{"formula": "cubic ZnAg2Sn", "sg": "Fm-3m", "xc": "GGA-PBEsol", "remark": "doubtful: the cell is unstable against strain in DFT", "C11 [GPa]": 70.50, "C12 [GPa]": 93.98, "C44 [GPa]": -13.10}
{"formula": "orthorhombic CuBiSCl2", "sg": "Cmcm", "xc": "PBEsol+D3(BJ)", "electron effective mass [m₀]": 0.39}
{"formula": "hexagonal ZrVN2", "sg": "P-6m2", "xc": "GGA-PBE", "mass density [g cm⁻³]": 6.828, "average nearest-neighbor distance ⟨d_NN⟩ [Å]": 2.150, "unit-cell edge length a [Å]": 2.982, "c-axis lattice parameter [Å]": 5.376, "average nearest-neighbor distance at the 6-coordinate V site [Å]": 2.115}
{"formula": "NaO2", "sg": "P42/mnm", "xc": "CHGNet 0.3.0 (machine-learned potential)", "average volume per atom [Å^3/atom]": 14.1, "experiment": "NaO2 (Pnnm): volume 13.53 Å³/atom (diffraction)"}
{"formula": "rock-salt ScP", "sg": "Fm-3m", "xc": "DFT-LDA", "average volume per atom [Å^3/atom]": 17.6, "experiment": "volume 18.74 Å³/atom (diffraction)"}
{"formula": "hexagonal Ba3B", "sg": "P6_3/mcm", "case": "cell parameters taken from Ba3C", "xc": "PBE+D3(BJ)", "N(E) within ~0.2 eV of E_F [states/eV per atom]": 1.457}
{"formula": "GaAlBAs3", "sg": "P3m1", "xc": "PBEsol0", "calculated minimum direct band gap [eV]": 1.317}
{"formula": "tetragonal Au2SbBi", "sg": "P4/mmm", "xc": "rev-vdW-DF2", "remark": "without LO-TO splitting", "highest-frequency Γ mode without LO–TO splitting [cm^-1]": 152}